Calculated properties

* orthorhombic perovskite TmRhO3(201) surface: r2SCAN+rVV10 specific surface energy 2.27 J m-2
* rhombohedral Co$_{2}$Mn$_{5}$ in R$\bar{3}$m: r2SCAN, with independent particles film extinction coefficient at 193 nm 1.88, index of refraction of the film at 193 nm 1.14, thickness giving an optical density (OD) of 3 at a wavelength of 193 nm 59 nm
* tetragonal LaO$_{4}$TiTl in P4/nmm: r2SCAN+rVV10 incompressibility 76 GPa
* AlSiCN in Pmn21, temperature: 300: Boltzmann equation in r2SCAN r²SCAN-calculated mean κ$_{ph}$ at room temperature 255.36 W/mK, r2SCAN BTE phonon thermal conductivity κ$_{ph}$ in the direction of poorest heat conduction at room temperature 234.38 W/mK, κ$_{L}$,max/κ$_{L}$,min at room temperature (r2SCAN, BTE) 1.26, mean fractional phonon linewidth at room temperature from r²SCAN Boltzmann transport calculations 0.18 %, ratio of coherence conductivity κ$_{c}$ to total lattice thermal conductivity κ$_{L}$ at room temperature (BTE with the r2SCAN functional) 0.04 %
* NiCr2S4 in C2/m: Boltzmann equation in r2SCAN ratio of coherence conductivity κ$_{c}$ to total lattice thermal conductivity κ$_{L}$ at room temperature (BTE with the r2SCAN functional) 2.66 %, mean fractional phonon linewidth at room temperature from r²SCAN Boltzmann transport calculations 1.53 %
* Hf3ZnN in Cmcm: r²SCAN E$_{f}$ -0.98 eV atom⁻¹
* zinc-blende CdS in F-43m: r2SCAN+rVV10 G 16 GPa, Young's modulus E 44 GPa [observed: CdS (P63mc): Young's modulus 45 GPa; CdS (hexagonal, P63mc): shear modulus 15 GPa (293 K, polycrystal average from single-crystal data)]
* Er5BS4 in I4/m: r2SCAN with the coupling to phonons electronic heat capacity coefficient calculated with r2SCAN, after any correction for spin-orbit interaction 7.92 mJ/(mol K²)
* tetragonal CaSi$_{3}$Sr$_{4}$ in I4/mcm: Meep, on r2SCAN wire-grid extinction ratio (ER) at λ = 365 nm 21.5 dB, optical transmission through the wire-grid polarizer (WGP) at 365 nm 64 %
* rhombohedral Ba$_{3}$O$_{4}$Zn in R$\bar{3}$c: HSE calculated smallest direct gap 3.54 eV
* monoclinic Lu$_{2}$O$_{6}$W in P2/c: r²SCAN average volume per atom 11.9 A^3/atom [observed: volume 11.96 Å³/atom (300 K, diffraction)]
* orthorhombic C$_{3}$TaTi$_{2}$ in Pnma: r2SCAN, from the optical spectrum Drude plasma frequency 5.28 eV
* tetragonal N$_{4}$TaTi$_{4}$ in I4/m: r²SCAN incompressibility 270 GPa
* cubic Al$_{2}$CTa$_{3}$ in P4$_{1}$32, (221) slab: r²SCAN specific surface energy 2.55 J m-2
* LiCaP in Pnma, (013) surface: r²SCAN specific surface energy 0.94 J m-2
* orthorhombic Al$_{2}$GaN$_{3}$ in Cmc2$_{1}$: r²SCAN highest principal lattice thermal conductivity (LTC) at room temperature from an r2SCAN phonon BTE calculation 117.89 W/mK
* tetragonal Ga$_{2}$GeTe in I$\bar{4}$2d: HSE calculated smallest direct gap 1.13 eV
* monoclinic ordered Sn$_{0.5}$Ge$_{0.5}$S$_{2}$ in P2/m: r2SCAN+rVV10 vdW-corrected r2SCAN phonon thermal conductivity κ$_{ph}$ in the direction of best heat conduction at room temperature 9.5 W/mK
* orthorhombic PbSSc$_{3}$ in Cmcm: r2SCAN with the coupling to phonons electronic heat capacity coefficient γ$_{el}$ (r2SCAN functional) 15.03 mJ/(mol K²)
* rhombohedral KLaTe$_{2}$ in R$\bar{3}$m: HSE magnetization M 0.00 Bohr magnetons per atom
* Bi2NiMnO6 in C2/c: PBEsol+U, on the structure from r2SCAN+U, of the electrons alone, at long wavelengths linear birefringence 0.113, real part of the refractive index 2.941
* trigonal Ge$_{9}$Pd$_{25}$ in P$\bar{3}$, (11$\bar{2}$1) slab: r2SCAN+rVV10 specific surface energy 1.82 J m-2
* orthorhombic Li$_{2}$Si$_{3}$Sm$_{2}$ in Cmcm: r²SCAN G 57 GPa, Young's modulus E 136 GPa
* orthorhombic BaY$_{2}$O$_{4}$ (barium yttrium oxide) in Pnma: HSE Δn at 193 nm (HSE06 bands) 0.026, refractive index n at 193 nm from the HSE06 band structure 2.50